InPt2Mg (space group #139) by r²SCAN+SOC -> energy of formation -0.71 eV/atom
PbCdSeTe (space group #156) by DFT (PBEsol) (remark: doubtful) -> mean electronic relative permittivity 9.108, long-wavelength refractive index (mean over directions) 3.018
InPdNb3Hf (space group #1) by DFT (PBEsol) -> density of states within about 0.4 eV of the Fermi level 0.767 states/eV per atom, shear modulus (Hill average) 50.76 GPa, Young's modulus (Hill average) 137.3 GPa, highest zone-centre vibration of the computed cell 228.0 cm⁻¹, Poisson's ratio (Hill average) 0.352, longitudinal speed of sound in a polycrystal 4.606 km/s
AuTa (space group #221), 1 + 1 superlattice by HSE06 hybrid DFT (remark: doubtful: it includes the strain energy of another functional's geometry) -> energy of formation 0.22 eV/atom
AlNi7 (space group #139), -1.5% biaxial strain in the (100) plane by EAM (force field) -> volume 10.8 Å³/atom
Ta2AlC MAX phase (space group P63/mmc) by r2SCAN meta-GGA -> volume 14.3 Å³/atom
AgNaF6 (space group #148) by v2-sregTM -> calculated band gap 1.82 eV
InAl4AsSb4 (space group R3m) by r2SCAN meta-GGA (remark: without LO-TO splitting) -> top optical phonon 354 cm-1
Al2BPAs2 (space group #156), -0.5% biaxial strain in the (0001) plane by r2SCAN meta-GGA -> lattice constant a 3.739 Å, lattice constant c 9.403 Å, density 3.582 g/cm³, mean distance to the nearest neighbour 2.248 Å, shortest distance from Al to its first shell of neighbours 2.363 Å, longest distance from Al to its first shell of neighbours 2.425 Å
bct Si (space group #139), +1.5% uniaxial strain along [001] by SCC-DFTB (tight binding) -> volume 21.7 Å³/atom; vs expt.: unstrained Si (Fd-3m): volume = 20.02 Å³/atom (diffraction)
InLiCs2Cl6 (space group #164), +1.5% uniaxial strain along [1-100] by PET-OMat-S (machine-learned potential) -> volume 31.3 Å³/atom; vs expt.: unstrained InLiCs2Cl6 (R-3m): volume = 28.02 Å³/atom (diffraction)
PtMgAs (space group #216) by DFT (PBEsol) (remark: without LO-TO splitting) -> top optical phonon 265 cm-1
In2Pd (space group #129) by DFT (PBEsol) -> lowest optical phonon at the zone centre (negative if imaginary) 16.31 cm⁻¹
Ga2SrO4 (space group #4), on the lattice of SrAl2O4 by DFT (PBEsol) -> static permittivity 9.2; vs expt.: unstrained Ga2SrO4 (phase not stated): static permittivity = 9.2 (ceramic, at microwave frequency, sintered at 1275 C)
Cd3Se2Te (space group #156), +1.5% biaxial strain in the (0001) plane by WC -> volume 30.8 Å³/atom
Sr4PN3 (space group #8) by r2SCAN meta-GGA -> density 3.539 g/cm³, mean distance to the nearest neighbour 2.321 Å, lattice constant a 13.52 Å, lattice constant b 4.026 Å, lattice constant c 7.379 Å, β of the conventional cell 98.44 °